DFT results

We ran PBE on NaPSr (P-62m, #189) and found that its frequency of the lowest Γ-point optical mode (negative values denote imaginary frequencies) is 86.08 cm⁻¹. We ran LDA on CuNaNbO6Ta (R3, #146) and found that its density ρ is 6.914 g cm⁻³, its average nearest-neighbor distance ⟨d_NN⟩ is 1.965 Å, its lattice parameter a is 5.245 Å, its c-axis lattice parameter is 13.80 Å and its average distance from the Cu site to its 6 nearest neighbors is 2.369 Å. When CsKTeCl6 (F-43m) (+1% uniaxial strain along [110]) is calculated with PBEsol (remark: doubtful), the electron band mass is 0.66 m0. We ran PBEsol on Nb4CN2 (I4/mmm) (+0.75% biaxial strain in the (001) plane) and found that its D(E) averaged from about 0.2 eV below to about 0.2 eV above E_F is 0.475 states/eV per atom. When Ba2InO6P (P4/mmm, #123) (lattice fixed to that of Ba2InVO6) is calculated with PBEsol, the calculated band gap E_g is 0.15 eV. When YZn5 (P6/mmm, #191) is calculated with PBE, the atomic volume is 17.1 Å^3/atom. Experiment gives it a volume of 17.00 Å³/atom (diffraction). When hexagonal lithium zinc antimonide (P63mc, #186) (3 GPa) is calculated with r2SCAN, the hole eff. mass (directional harmonic avg.) is 0.185 m0. When SiSn (Pmma, #51) is calculated with B3LYP (remark: doubtful: the step to a band edge, which was taken from another method's bands, may not hold here), the calculated band gap E_g is 0.91 eV. When wurtzite aluminium antimonide (P63mc, #186) is calculated with PBEsol, the calculated band gap E_g is 0.95 eV. As measured, AlSb (F-43m) has a band gap of 1.63 eV (300 K). We ran PBE0@PBE on Au2Cl3Cs2I3 (Fmm2, #42) (uniaxially strained by -1.2% along [001]) and found that its calculated band gap E_g is 2.12 eV. When B8CoTi3 (P6/mmm, #191) is calculated with PBE, the lattice parameter a is 3.041 Å and the c-axis lattice parameter is 12.33 Å. We ran BLYP on Zr2As3PS12 (Pm) and found that its atomic volume is 31.2 Å^3/atom. We ran MS2 on Ir2O8TaW (Cmm2, #35) (lattice fixed to that of TaNb2WO8) and found that its calculated band gap E_g is 0.00 eV. We ran PET-MAD-S 1.6+D3(BJ) (machine-learned potential) on BiAsSe2Te (R3m) and found that its elastic stiffness coefficient c44 is 19.64 GPa and its Hill-averaged Poisson ratio is 0.301. When Re4SeTe7 (P3m1, #156) is calculated with rev-vdW-DF2, the D(E) averaged from about 0.4 eV below to about 0.4 eV above E_F is 0.829 states/eV per atom. We ran GFN1-xTB (tight binding) on CGeSi6 (Pm, #6) (-3% equibiaxial strain in (001)) and found that its D(E) averaged from about 0.2 eV below to about 0.2 eV above E_F is 0.165 states/eV per atom, its energy difference ΔE with respect to the unstrained lattice is 20.69 meV/atom and its mean in-plane stress σ_∥ (positive = tensile) is -5.619 GPa. When titanium orthosilicate (F-43m, #216) is calculated with PBE, the G_VRH is 25.79 GPa, the Young's modulus (Voigt–Reuss–Hill average) is 71.82 GPa, the elastic stiffness coefficient c11 is 133.7 GPa, the elastic stiffness coefficient c12 is 99.78 GPa and the elastic stiffness coefficient c44 is 34.16 GPa. When CFeMn2Zn (P4/mmm, #123) is calculated with PBE, the E_f is -0.06 eV atom⁻¹. When an ultrathin sheet of MoNbS4 is calculated with PBE, the D(E) averaged from about 0.2 eV below to about 0.2 eV above E_F is 0.484 states/eV per atom. We ran mBJ on Cd4SeTe3 (Cm, #8) ((100)-plane biaxial strain: +2.4%, cell clamped out of plane) and found that its calculated lowest direct band-gap energy E_dir is 1.519 eV. When CHfMoN (P3m1, #156) is calculated with PBEsol, the D(E) averaged from about 0.2 eV below to about 0.2 eV above E_F is 0.355 states/eV per atom and the average Fermi velocity is 3.594 10⁵ m/s. We ran optB88-vdW on BrMoP (P-6m2, #187) (6 GPa) and found that its D(E) averaged from about 0.2 eV below to about 0.2 eV above E_F is 0.881 states/eV per atom. We ran PBE+rVV10L on CdO4Sn3 (P4mm, #99) (remark: doubtful: it includes the strain energy of another functional's geometry) and found that its E_f is -1.20 eV atom⁻¹. We ran PBEsol on MoNb (R-3m, #166) (remark: without LO-TO splitting) and found that its highest phonon wavenumber at q = 0 (without LO–TO splitting) is 233 cm⁻¹. When GeHgTe2 (R-3m, #166) is calculated with PBE (remark: without LO-TO splitting), the highest phonon wavenumber at q = 0 (without LO–TO splitting) is 138 cm⁻¹. We ran HSE06@PBE on Al5GaIn2N8 (P3m1, #156) (+1.6% equibiaxial strain in (0001)) and found that its calculated band gap E_g is 2.07 eV. We ran AM05 on NiPtSi2 (Pmn21, #31) (uniaxially strained by -1% along [010]) and found that its D(E) averaged from about 0.2 eV below to about 0.2 eV above E_F is 0.266 states/eV per atom. We ran PBEsol on CsCl-type rubidium bromide (Pm-3m, #221) (+2.25% [110] uniaxial strain, lateral dimensions fixed) and found that its average nearest-neighbor distance ⟨d_NN⟩ is 3.527 Å, its d_min(Rb–first shell) is 3.527 Å and its distance from rubidium to the furthest atom in its first coordination sphere is 3.580 Å. When an ultrathin sheet of diarsenic triselenide is calculated with PBEsol, the ionization energy is 5.38 eV. We ran GFN1-xTB (tight binding) on GeSi5N8 (Pm) (-3% biaxial strain in the (001) plane) and found that its atomic volume is 11.2 Å^3/atom. When AlCo2Ni (P-6m2, #187) is calculated with EAM (force field) (remark: doubtful: it relaxed to a cell whose proportions differ from the given one's by over 8%), the elastic stiffness coefficient c44 is 36.52 GPa, the Hill-averaged Poisson ratio is 0.338, the polycrystalline longitudinal sound velocity is 5.069 km s⁻¹, the S-wave velocity of the polycrystalline material is 2.510 km s⁻¹ and the Debye temperature from elastic constants is 364.8 K. When germanium(IV) oxide (C2221, #20) is calculated with PBE, the atomic volume is 17.0 Å^3/atom. In the lab, GeO2 (P42/mnm) shows a volume of 9.23 Å³/atom (diffraction).